Simulation summary

Compound, Space group, Case, Theory, Remark, Result, experiment
ordered Ta0.25Nb0.75O2, "Cmmm, #65", -, MACE-MPA-0 (machine-learned potential), -, lowest optical phonon frequency at Γ (imaginary shown as negative) 41.56 1/cm, -
InPdAu3Sn3, "Pm, #6", "Sb_Sn defect (next to 3 Au, 2 Pd and 2 Sn), doped with 16.7% antimony", PBEsol, -, a-axis lattice constant 5.460 Å; lattice parameter b 4.311 Å; unit-cell parameter c 14.64 Å; avg. dopant–NN distance (7 neighbors) 2.936 Å; volumetric strain based on volume per atom -0.022 %, -
CdPb2Cl6, "P-31m, #162", -, PBEsol, doubtful, direction-averaged optical dielectric constant 4.428; polarization-averaged long-wavelength refractive index 2.104, -
ordered Ga0.5Al0.5Sb0.5As0.5, "Pm, #6", -, PBE+D3(BJ), -, E_f -0.2 eV/atom, -
MgZnO2, Ama2, "In substituting for Zn (site 1 of 2), 1 in 8", PET-OMAD-S (machine-learned potential), -, substitution energy E_sub 1.1 eV, -
In3GaAlP5, R3m, "(11-20) surface, 6.1 Å film", r2SCAN, -, ionization energy 5.6 eV, -
TiW2, "P-3m1, #164", "(11-20) surface plane, 6.7 Å slab", PBEsol, -, surface energy σ 3.0 J m-2, -
alpha-cristobalite GeO2, P41212, "(100) surface, 5.0 Å film", PBEsol, -, electron affinity (EA) 5.0 eV, -
CdZnS2, R3m, "(11-20) surface, 5.9 Å film", PBE+D3(BJ), doubtful: it includes the strain energy of another functional's geometry, surface energy σ 0.6 J m-2, -
Ti3CN2, "C2/c, #15", "(010) surface plane, 13.5 Å slab", MACE-MPA-0 (machine-learned potential), -, surface energy σ 3.1 J m-2, -
wurtzite BP, "P6_3mc, #186", "(10-10) surface plane, 11.0 Å slab", HSE06, -, ionization energy 5.5 eV, -
Al2PSb, R3m, -, HSE06@PBE, -, theoretical maximum gap around the Fermi energy 1.074 eV; theoretical energy separation between the highest filled and lowest empty states 1.074 eV, -
ordered Ga0.6Al0.4P, "R3m, #160", -, HSE06, -, theoretical smallest valence-to-conduction band gap at the same k-point 2.661 eV, -
In2SSe2, -, "Pb_In defect (next to 1 S and 3 Se) in a sheet, doped with 12.5% lead", PBEsol, doubtful, electron work function 5.9 eV, -
Nb2VCN2, "Amm2, #38", -, PBEsol, -, mean atomic volume 10 Å3/atom, -
monoclinic Ga2O3, -, "(100) surface plane, 17.9 Å slab", PBEsol, -, electron affinity (EA) 4.9 eV, "electron affinity = 4 eV (single crystal, (100) face, photoemission spectroscopy)"